Lattice constant c, by material and method

Zr3Sb (I-4): calculated: DFT (r2SCAN) 5.713 Å | lab: 5.683 Å (polycrystal, powder X-ray diffraction)
PrCo12B6 (R-3m): calculated: DFT (PBE) 7.438 Å | lab: 7.475 Å (SrNi12B6 type, 298 K)
alpha-B: calculated: DFT (PBEsol) 12.49 Å; hybrid DFT (HSE06) 12.49 Å; DFT (r2SCAN) 12.52 Å | lab: 12.567 Å (α-rhombohedral, hexagonal cell); 12.581 Å (diffraction); 12.57 Å (alpha-rhombohedral, single crystal, 90 K, hexagonal setting, single-crystal X-ray diffraction); 12.57 Å (α-rhombohedral)
Sr2CoO2Br2 (I4/mmm): calculated: r²SCAN+D3(BJ) 16.46 Å; PBE+D3(BJ) 16.5 Å | lab: 16.408 Å (powder X-ray diffraction)
Na2CO3 (P63/mmc): calculated: DFT (PBE) 6.344 Å; hybrid DFT (HSE06) 6.281 Å; DFT (r2SCAN) 6.096 Å | lab: 6.75 Å (α, Na2SO4(I) type, high-temperature hexagonal phase)
AlB2-type ScB2: calculated: hybrid DFT (HSE06) 3.512 Å; DFT (PBEsol) 3.484 Å; DFT (r2SCAN) 3.527 Å | lab: 3.517 Å (AlB2 type)
NpB2 (P6/mmm): calculated: DFT (PBEsol) 3.957 Å | lab: 3.975 Å (hexagonal)
Hf2Zn (I4/mmm): calculated: DFT (PBE) 11.33 Å; DFT (r2SCAN) 11.2 Å; DFT (PBEsol) 11.19 Å | lab: 11.21 Å (MoSi2 type)
CsTiBr3 (P63/mmc): calculated: DFT (PBEsol) 5.847 Å; DFT (PBE) 6.018 Å | lab: 6.357 Å (diffraction); 6.16 Å (hexagonal)
HfCl (R-3m): calculated: PBE+D3(BJ) 26.41 Å | lab: 26.582 Å (Guinier X-ray powder diffraction); 26.65 Å (ZrCl type)
CsVMo2O8 (P-3m1): calculated: DFT (r2SCAN) 7.977 Å; DFT (PBEsol) 7.937 Å | lab: 7.976 Å (diffraction)
PdMgF6 (R-3): calculated: DFT (PBEsol) 13.5 Å; DFT (r2SCAN) 13.55 Å | lab: 13.48 Å